BaHOBr (P63mc); r²SCAN+D3(BJ) (remark: without LO-TO splitting); maximum zone-center phonon frequency (no LO-TO splitting): 3751 1/cm
ZrAuCu4 (F-43m), +1.6% biaxial strain in the (111) plane, other dimensions held; PET-MAD-S 1.6 (machine-learned potential) (remark: without LO-TO splitting); maximum zone-center phonon frequency (no LO-TO splitting): 316 1/cm
trigonal barium silicide, +5.4% shear strain between [0001] and [1-100]; GGA-PBEsol (remark: without LO-TO splitting); maximum zone-center phonon frequency (no LO-TO splitting): 425 1/cm; vs expt.: BaSi2 (orthorhombic, Pnma): highest zone-centre phonon 486 cm⁻¹ (film, Raman microscopy)
TiIn (P4/mmm); r2SCAN meta-GGA (remark: without LO-TO splitting); maximum zone-center phonon frequency (no LO-TO splitting): 236 1/cm
Heusler Co2FeSn (Fm-3m); PET-OMat-S (machine-learned potential) (remark: without LO-TO splitting); maximum zone-center phonon frequency (no LO-TO splitting): 222 1/cm
CaLa2Hg3 (P4/mmm); GGA-PBEsol (remark: without LO-TO splitting); maximum zone-center phonon frequency (no LO-TO splitting): 156 1/cm
MgSc2Pt2 (Immm); PET-OMat-S (machine-learned potential) (remark: without LO-TO splitting); maximum zone-center phonon frequency (no LO-TO splitting): 342 1/cm
Mn2VO4 (C2/m); GGA-PBEsol (remark: not the ground state; without LO-TO splitting); maximum zone-center phonon frequency (no LO-TO splitting): 623 1/cm
cobalt digermanide (CoGe2) (Cmce), +3.6% shear strain between [001] and [100]; r2SCAN meta-GGA (remark: without LO-TO splitting); maximum zone-center phonon frequency (no LO-TO splitting): 296 1/cm
nickel monogermanide (NiGe) (P4/nmm); DFT-LDA (remark: without LO-TO splitting); maximum zone-center phonon frequency (no LO-TO splitting): 290 1/cm
NaAgMgSnS4 (I-4); MACE-MPA-0 (machine-learned potential) (remark: without LO-TO splitting); maximum zone-center phonon frequency (no LO-TO splitting): 308 1/cm
Nb3Se (Pm-3n); DFT-LDA (remark: without LO-TO splitting); maximum zone-center phonon frequency (no LO-TO splitting): 297 1/cm
CaAuZn2Ge (I4mm); HSE06 hybrid DFT (remark: without LO-TO splitting); maximum zone-center phonon frequency (no LO-TO splitting): 217 1/cm
nickel metasilicate (NiSiO3) (R-3), -2.25% uniaxial strain along [0001]; MACE-MPA-0 (machine-learned potential) (remark: without LO-TO splitting); maximum zone-center phonon frequency (no LO-TO splitting): 782 1/cm
SnPtTe4 (Imma); GGA-PBEsol (remark: without LO-TO splitting); maximum zone-center phonon frequency (no LO-TO splitting): 177 1/cm
platinous sulfide (PtS) (P42/mmc), at 6 GPa; r2SCAN meta-GGA (remark: without LO-TO splitting); maximum zone-center phonon frequency (no LO-TO splitting): 497 1/cm